| Crystal | Symmetry | Case | Theory | Remark | Calculated energy gap [eV] | experiment |
|---|---|---|---|---|---|---|
| Bi$_2$Sc$_2$As$_3$Br$_3$ | C2/m | cell parameters taken from Sc$_2$Bi$_2$As$_3$I$_3$ | DFT (LDA) | - | 0.0 | - |
| tin(II) sulfide (SnS) | Pnma | -1.6% biaxial strain parallel to (010) | hybrid DFT (HSE06) | - | 1.1 | unstrained SnS (Pnma): band gap 1.1 eV |
| potassium cadmium trichloride (KCdCl$_3$) | Pm$\bar{3}$m | - | GW (G₀W₀@PBE) | - | 3.6 | - |
| rhombohedral BaTiO3 | R3m | - | GLLB-SC | - | 4.6 | BaTiO3 (P4mm): band gap 3.1 eV (single crystal) |
| Ru-Co-Ni-Al compound RuCoNi$_3$Al$_5$ | Amm2 | -1.5% [010] uniaxial strain | DFT (PBE) | - | 0.0 | - |
| Y-Ru-Al compound YRu$_4$Al$_8$ | I4/mmm | - | DFT (r2SCAN) | - | 0.0 | - |
| ordered In$_{0.5}$Al$_{0.5}$P | P$\bar{4}$m2 | -1% [001] uniaxial strain | GW (G₀W₀@PBE) | - | 2.3 | In0.5Al0.5P (zincblende random alloy, F-43m): smallest direct gap 2.6 eV (film, low-temperature optical absorption) |
| Pb$_2$Cs$_2$Cl$_3$I$_3$ | P$\bar{4}$m2 | - | DFT (PBE) | - | 1.5 | - |
| aluminum gallium nitride (AlGa$_5$N$_6$) | Cm | - | DFT (PBE) | - | 2.2 | - |
| SnCdSSe | R3m | - | DFT (PBEsol) | - | 0.0 | - |
| ordered WS$_{0.5}$Se$_{1.5}$ | P3m1 | -1% [1$\bar{1}$00] uniaxial strain | HSE06@PBE | - | 1.2 | - |
| ordered InP$_{0.5}$As$_{0.5}$ | P3m1 | - | PBE0 | - | 1.2 | - |
| strontium gallium aluminum telluride (SrGaAlTe$_4$) | I222 | - | HSE06@PBE | doubtful | 1.3 | - |
| hexagonal cadmium telluride | P6$_3$mc | uniaxial [1$\bar{1}$00] strain of +1%, laterally clamped | DFT (PBEsol) | - | 0.7 | CdTe (P63mc): band gap 1.47 eV (film, UV-Vis absorption) |
| KNaH4N2 | Pm | at 1.5 GPa | HSE06@PBE | - | 3.3 | - |
| TiHfSrBaO$_6$ | F$\bar{4}$3m | - | DFT (PBEsol) | - | 2.5 | - |
| sodium tantalum niobium oxide (Na$_2$TaNbO$_6$) | Pmm2 | pressure: 12 GPa | WC | - | 2.0 | - |
| In$_3$BP$_4$ | Pmmm | - | DFT (PBEsol) | - | 0.0 | - |
| SrFe2ZrO6 | Imm2 | - | DFT (PBE) | - | 0.0 | - |
| La-Nd-Bi compound LaNdBi$_2$ | R$\bar{3}$m | -3% biaxial strain parallel to (0001) | DFT (PBE) | - | 0.0 | - |
| Al$_4$GaP$_4$As | R3m | pressure: 8 GPa | r²SCAN+D4 | - | 1.6 | - |
| aluminum hafnium carbide (Al$_4$HfC$_4$) | P$\bar{3}$m1 | - | DFT (PBEsol) | - | 0.0 | - |
| B2 lithium chloride | - | - | PBE0 | - | 6.5 | LiCl (NaCl structure, Fm-3m): band gap 9.3 eV |
| CaPbZr2O6 | Pmm2 | at 2.5 GPa | HSE06@PBE | - | 4.7 | - |